Simulation summary

PBE0@PBE gives GaAl3O6 [R3] (-3% uniaxial strain along [0001], other dimensions held) a calculated band gap of 7.2 eV. In the lab, GaAl3O6 (alloy, R-3c) shows a band gap of 7.88 eV (film, XPS energy-loss onset). DFT-HSE06 predicts that Sn2CTe6 [C222] (remark: doubtful: the step to a band edge, which was taken from another method's bands, may not hold here) has a calculated band gap of 0.0 eV.